Computed values

Task: estimate the MACE-MPA-0 (machine-learned potential) result for hexagonal As1 Ca4 K1 O3 (space group P6̄m2).
Answer: average volume per atom 24.2 Å3/atom

Task: estimate the PBE+rVV10L result for orthorhombic Cr₃GaB₄ (chromium gallium boride) (space group Pmmm) (biaxially strained by +3.6% in the (001) plane).
Answer: average volume per atom 9.1 Å3/atom

Q: What does GGA-PBEsol give for trigonal C2 Si1 Ti1 (space group P3m1)?
A: The average volume per atom is 11.6 Å3/atom.

Q: What does GGA-PBEsol give for monoclinic TiWTaC₃ (titanium tungsten tantalum carbide) (space group C2/c)?
A: The average volume per atom is 10.3 Å3/atom.

Task: estimate the GGA-PBE result for rhombohedral ordered In₀.₇₅Al₀.₂₅As (space group R3m) (biaxially strained by -1.5% in the (0001) plane).
Answer: average volume per atom 27.4 Å3/atom

Task: estimate the DFT-LDA result for PtSb2 (space group P-3m1).
Answer: average volume per atom 22.8 Å3/atom
As measured, PtSb2 (Pa-3) has a volume of 22.28 Å³/atom (diffraction).

Q: What does PET-OMAD-S (machine-learned potential) give for monoclinic In₂Ga₃AlP₆ (indium gallium aluminum phosphide) (space group Cm) (pressurized to 9 GPa)?
A: The average volume per atom is 18.1 Å3/atom.

Task: estimate the r2SCAN meta-GGA result for tetragonal thallium gallium ditelluride (space group I4/mcm).
Answer: average volume per atom 31.5 Å3/atom
Measurements on it find a volume of 30.48 Å³/atom (diffraction).

Task: estimate the GGA-PBEsol result for cubic ordered Sc₀.₇₅Al₀.₂₅N (space group P4̄3m) (+1.5% axial strain in the [110] direction).
Answer: average volume per atom 13.3 Å3/atom

Task: estimate the MACE-MPA-0 (machine-learned potential) result for perovskite YGaO₃.
Answer: average volume per atom 11.4 Å3/atom

Task: estimate the Vashishta (force field) result for low cristobalite (silicon(IV) oxide) (biaxially strained by -1.2% in the (001) plane).
Answer: average volume per atom 13.3 Å3/atom
When unstrained SiO2 (P41212) is measured, the volume is 14.35 Å³/atom (diffraction).

Task: estimate the PBE+D3(BJ) result for Te (space group C2/m).
Answer: average volume per atom 31.1 Å3/atom
In the lab, Te (P3121) shows a volume of 33.94 Å³/atom (diffraction).

Task: estimate the GGA-PBEsol result for monoclinic ordered Mg₀.₅Hg₀.₅Te₅ (space group C2/m) (pressurized to 4 GPa).
Answer: average volume per atom 28.1 Å3/atom

Q: What does PET-OMat-S (machine-learned potential) give for tetragonal TiTaCo₆ intermetallic (space group P4/mmm)?
A: The average volume per atom is 11.7 Å3/atom.

Q: What does GGA-PBEsol give for tetragonal Ge1 O6 Pb1 Zr2 (space group P4/mmm)?
A: The average volume per atom is 13.9 Å3/atom.

Q: What does EAM (force field) give for orthorhombic PdCo₂ intermetallic (space group Immm)?
A: The average volume per atom is 12.6 Å3/atom.

Task: estimate the r2SCAN+D3(BJ) result for bismoclite (bismuth(III) oxychloride).
Answer: average volume per atom 18.5 Å3/atom
Measurements on it find a volume of 18.59 Å³/atom (diffraction).

Q: What does MACE-MPA-0 (machine-learned potential) give for SnSi3Ge4 (space group Pm)?
A: The average volume per atom is 23.4 Å3/atom.

Task: estimate the GGA-PBE result for rhombohedral BiRuO₃ (bismuth ruthenium oxide) (space group R3c).
Answer: average volume per atom 12.4 Å3/atom

Task: estimate the vdW-DF2 result for CdCu3SnSiO8 (space group R3m).
Answer: average volume per atom 12.6 Å3/atom

Task: estimate the MACE-MPA-0 (machine-learned potential) result for rhombohedral PbC (lead carbide) (space group R3̄m) (remark: doubtful: it relaxed to a cell whose proportions differ from the given one's by over 8%).
Answer: average volume per atom 22.8 Å3/atom

Task: estimate the rigid-ion Morse (force field) result for cubic ordered Mg₀.₇₅Zn₀.₂₅O (space group Pm3̄m) (biaxially strained by +0.8% in the (001) plane).
Answer: average volume per atom 9.5 Å3/atom

Task: estimate the PBE+D3(BJ) result for trigonal ordered In₀.₅Ga₀.₅S₀.₅Se₀.₅ (space group P3m1).
Answer: average volume per atom 25.2 Å3/atom

Q: What does PET-OMAD-S (machine-learned potential) give for Pt4Zn3Ga3 (space group P2/m) (+2.4% biaxial strain in the (001) plane)?
A: The average volume per atom is 16.3 Å3/atom.